Within r²SCAN, SrLuAgSSe₂ in Cmcm is found to have a ΔHf of -1.74 eV/atom. Within MACE-MPA-0 (machine-learned potential), CoPd₄Ni₂Ag in P4mm is found to have an elastic constant C44 of 84.24 GPa, a Voigt-Reuss-Hill Poisson ratio ν_VRH of 0.323, an aggregate compressional wave velocity VP of 4.768 km/s, a polycrystalline shear wave velocity of 2.440 km/s and a Debye temperature derived from elastic moduli of 336.4 K. Hf3Rh2PdAl3 in P-62m (-3% biaxial strain in the (0001) plane) was studied in PET-OMat-S (machine-learned potential), where its strain energy equals 10.54 meV/atom and its mean in-plane stress σ∥ (positive = tensile) equals -3.216 GPa. HgS in R3m was studied in AM05, where its volume equals 25.7 Å^3/atom. In experiments on HgS (F-43m), the volume is 25.05 Å³/atom (diffraction).